| Formula | Symmetry | Case | Theory | Remark | Result | experiment |
|---|---|---|---|---|---|---|
| Ca2MgAsSb | Cmc21 | - | optPBE-vdW | - | V/N 28 A^3/atom | - |
| L12 titanium trialuminide | Pm-3m, #221 | +1% uniaxial strain along [110] | PET-OMAD-S (machine-learned potential) | - | E_strained − E_unstrained 0.774 meV atom⁻¹; longitudinal stress in uniaxial tension (+) or compression (−) 1.538 GPa | - |
| Au2 In2 S1 Se4 Zn1 | Cm, #8 | - | PET-OMat-S (machine-learned potential) | without LO-TO splitting | ω_max(Γ) 297 cm-1 | - |
| Mo2 Rh1 | Fd-3m, #227 | - | HISS | - | computed band gap 0.0 eV | - |
| ScHfSnN | P63mc | - | WC | - | electronic density of states near the Fermi level (within about 0.2 eV) 0.403 states/eV per atom | - |
| BePbGe2P4 | I-4 | - | HSE06 | - | computed band gap 0.0 eV | - |
| N1 Pd1 V2 | P63/mmc, #194 | - | vdW-DF-cx | doubtful: it includes the strain energy of another functional's geometry | ΔE_f -1.0 eV/atom | - |
| Bi1 Cs1 F6 Rb2 | R3, #146 | - | PBEsol | - | static ε_r 7 | - |
| As1 O6 P1 Sc2 | R3m, #160 | - | MS1 | - | ΔE_f -2.6 eV/atom | - |
| Mo1 Nb2 Ta1 | Cmm2, #35 | - | HISS | - | computed band gap 0.0 eV | - |
| hydrogen | I4/mmm, #139 | at 2 GPa | HSE06+D3 | without LO-TO splitting | ω_max(Γ) 4360 cm-1 | H2 (P63/mmc) at ambient pressure: highest zone-centre phonon 4150 cm⁻¹ (coherent Raman spectroscopy of the Q1(0) vibron) |
| C1 Ge2 Si1 | P3m1, #156 | - | HSE06 | - | electronic density of states near the Fermi level (within about 0.4 eV) 0.078 states/eV per atom | - |